{"formula": "IrPtNiAl3", "sg": "P4mm", "xc": "PET-OMat-S (machine-learned potential)", "ΔH_f [eV per atom]": -0.84}
{"formula": "hcp Sr", "sg": "P63/mmc", "xc": "PET-OMAD-S (machine-learned potential)", "atomic volume [Å^3/atom]": 52.1, "observed": "Sr (Fm-3m): volume 56.32 Å³/atom (diffraction)"}